Calculated properties

AuPdSb (space group F-43m) | rSCAN | DOS within ~0.2 eV of EF: 0.456 states/eV per atom | mean magnitude of the group velocity on the Fermi surface: 8.366 10⁵ m/s
YNi2B2C (space group I4/mmm), -1.2% biaxial strain in the (100) plane | GGA-PBEsol | DOS within ~0.2 eV of EF: 0.458 states/eV per atom | ħω_p (directional average): 4.615 eV | directionally averaged resistivity–mean free path product: 10.46 10⁻¹⁶ Ω m² | strain-induced change in total energy: 2.597 meV/atom | avg. in-plane stress (+ = tension): -3.649 GPa [experimental value: unstrained YNi2B2C (I4/mmm): plasma energy = 4.25 eV (by reflectance and electron energy loss)]
Co7Au (space group Fm-3m) | HSE | DOS within ~0.2 eV of EF: 0.270 states/eV per atom | DOS spin polarization near EF: -16.81 % | highest spin moment of any atom: 2.150 μ_B
V3Pd (space group Cmmm) | GGA-PBEsol | DOS within ~0.2 eV of EF: 1.082 states/eV per atom | mean magnitude of the group velocity on the Fermi surface: 2.989 10⁵ m/s | Hill shear modulus: 50.75 GPa | E_Hill: 140.8 GPa | ħω_p (directional average): 5.153 eV | directionally averaged resistivity–mean free path product: 7.240 10⁻¹⁶ Ω m²
Sc4Se3S (space group Pm-3m) | PBEsol+SOC (remark: doubtful: the k-mesh, or the interpolation on it, may be too coarse) | DOS within ~0.2 eV of EF: 0.588 states/eV per atom
Ag3Ga (space group P-6m2) | DFT-LDA | DOS within ~0.2 eV of EF: 0.231 states/eV per atom | mean magnitude of the group velocity on the Fermi surface: 10.55 10⁵ m/s
Ba2SnGe (space group Amm2) | HSE | DOS within ~0.2 eV of EF: 0.267 states/eV per atom | mean magnitude of the group velocity on the Fermi surface: 3.195 10⁵ m/s | Hill shear modulus: 19.95 GPa | E_Hill: 49.32 GPa | νH: 0.236 | aggregate compressional wave velocity VP: 3.303 km s⁻¹
ScZr2N3 (space group Immm) | HSE | DOS within ~0.2 eV of EF: 0.215 states/eV per atom
LiRh2Ge (space group Fm-3m), using the LiCu2Ge cell parameters | WC | DOS within ~0.2 eV of EF: 0.254 states/eV per atom | mean magnitude of the group velocity on the Fermi surface: 8.473 10⁵ m/s
LaScS2 (space group P4/mmm) | r²SCAN | DOS within ~0.2 eV of EF: 0.655 states/eV per atom | mean magnitude of the group velocity on the Fermi surface: 5.603 10⁵ m/s | ħω_p (directional average): 5.553 eV | basal-plane Drude plasma energy ħω_p: 5.543 eV | intraband plasma energy for polarisation parallel to the c axis: 5.574 eV | directionally averaged resistivity–mean free path product: 10.58 10⁻¹⁶ Ω m²
NiAlGe (space group F-43m) | HSE | DOS within ~0.2 eV of EF: 0.272 states/eV per atom | mean magnitude of the group velocity on the Fermi surface: 11.20 10⁵ m/s
V2Ru (space group P-3m1) | MS2 | DOS within ~0.2 eV of EF: 0.512 states/eV per atom
BaZnSi3 (space group I-4m2), using the BaZnAl3 cell parameters | r2SCAN+D4+SOC | DOS within ~0.2 eV of EF: 0.384 states/eV per atom
Pd3FeCu2 (space group P4/mmm) | r2SCAN+SOC | DOS within ~0.2 eV of EF: 0.385 states/eV per atom | highest spin moment of any atom: 3.426 μ_B | largest orbital moment magnitude on any atom: 0.048 μ_B
YPt3P (space group P4mm) | mBEEF | DOS within ~0.2 eV of EF: 0.411 states/eV per atom
La2C (space group P-3m1), using the Y2C cell parameters | r2SCAN-L | DOS within ~0.2 eV of EF: 0.506 states/eV per atom | mean magnitude of the group velocity on the Fermi surface: 2.705 10⁵ m/s
BaTiAs2 (space group P6_3/mmc), +2.4% equibiaxial strain in (0001) | LDA (VWN) | DOS within ~0.2 eV of EF: 0.344 states/eV per atom
NbTi3Sb2P2 (space group P3m1) | GGA-PBEsol | DOS within ~0.2 eV of EF: 0.414 states/eV per atom
MnRh2Ga (space group Fm-3m), uniaxial strain ε = +1.5% along [001] | HSE | DOS within ~0.2 eV of EF: 0.263 states/eV per atom | DOS spin polarization near EF: 2.19 % | highest spin moment of any atom: 4.228 μ_B | strain-induced change in total energy: 1.838 meV/atom | longitudinal stress in uniaxial tension (+) or compression (−): 2.845 GPa
SrLaAg2Ge2 (space group P-3m1) | HSE (remark: doubtful: it relaxed to a cell whose proportions differ from the given one's by over 8%) | DOS within ~0.2 eV of EF: 0.489 states/eV per atom | Hill shear modulus: 32.35 GPa | E_Hill: 81.28 GPa | elastic constant C11: 122.7 GPa | elastic constant C12: 32.66 GPa | elastic constant C13: 38.60 GPa
AgTeF6 (space group Fm-3m), (111) biaxial strain, ε∥ = +2.4%, ε⊥ = 0 | MS-B86bl | DOS within ~0.2 eV of EF: 0.213 states/eV per atom | strain-induced change in total energy: 2.670 meV/atom | avg. in-plane stress (+ = tension): 1.237 GPa
Ti2SiSn (space group I-4m2) | DFT-LDA | DOS within ~0.2 eV of EF: 0.750 states/eV per atom | mean magnitude of the group velocity on the Fermi surface: 3.193 10⁵ m/s
InGa2AlN2As2 (space group Pm), at 4 GPa | DFT-LDA | DOS within ~0.2 eV of EF: 0.166 states/eV per atom
BaPtSn3 (space group I4mm) | AM05 | DOS within ~0.2 eV of EF: 0.329 states/eV per atom